With r²SCAN, we obtain for Cs3LiO (P63/mcm) a formation enthalpy of -0.82 eV per atom.
With r2SCAN+rVV10, we obtain for orthorhombic KPdH4 (Cmmm) a transport spin polarization (negative if minority spins dominate) of 0.0 %, a Fermi velocity of 5.70 10⁵ m/s, a minimum plasma energy ħω_p over all directions of 1.23 eV, a ρλ product of 71.8 10⁻¹⁶ Ω m², a minimum ρλ over the transport axes of 42.2 10⁻¹⁶ Ω m² and a resistivity times electron mean free path along the axis where the product is largest of 139.8 10⁻¹⁶ Ω m².
Calculations on defect chalcopyrite ZnGa2Te4 (I-4) with r2SCAN+rVV10 yield a mass per unit volume of 5.64 g/cc, a decomposition energy ΔEd (compound minus competing phases) of -18 meV per atom and a cohesion energy of 2.98 eV per atom. In the lab, it shows a density of 5.67 g/cm³ (defect chalcopyrite, structure uncertain).
Calculations on RbAlF4 (Ima2) with r²SCAN yield a mean atomic volume of 14.6 Å³/atom. Experimentally, RbAlF4 (P4/mbm) has a volume of 13.74 Å³/atom (diffraction).
With isotropic Eliashberg theory in PBEsol, we obtain for cubic LiHg3 (Pm-3m) a superconducting critical temperature Tc from the isotropic Eliashberg equations of 2.6 K. Measurements on LiHg3 (DO_19, P63/mmc) find a superconducting temperature of 1.7 K.
With r2SCAN+D4, we obtain for molybdite (MoO3) a mass per unit volume of 4.76 g/cc and a decomposition energy ΔEd (compound minus competing phases) of 26 meV per atom. Measurements on it find a density of 4.69 g/cm³ (orthorhombic).
With r2SCAN+rVV10, we obtain for tetragonal AgGaSnSe4 (I-4) (remark: without LO-TO splitting) a maximum zone-center phonon frequency (no LO-TO splitting) of 248 cm⁻¹.
With r²SCAN, we obtain for monoclinic LaTbC4 (C2/m) a formation enthalpy of -0.34 eV per atom.
Calculations on tetragonal Cs2CdH4 (I4/mmm) with r2SCAN+rVV10 yield a formation enthalpy of -0.20 eV per atom.
With PBE, averaged at 300 K, we obtain for tetragonal TlS (I4/mcm) a mean hole effective mass mh* of 0.69 m₀. Experimentally, it has a hole mass of 0.11 m_e (tetragonal, density-of-states).
Calculations on NbBr2F (C2/m) with rev-vdW-DF2 yield a formation enthalpy of -1.57 eV per atom.
With r2SCAN+rVV10, we obtain for rhombohedral Tl2Nb3S6 (R32) a mass per unit volume of 6.16 g/cc, a decomposition energy ΔEd (compound minus competing phases) of -4 meV per atom, a cohesion energy of 5.11 eV per atom and a density of states at the Fermi energy of 0.27 per eV per atom.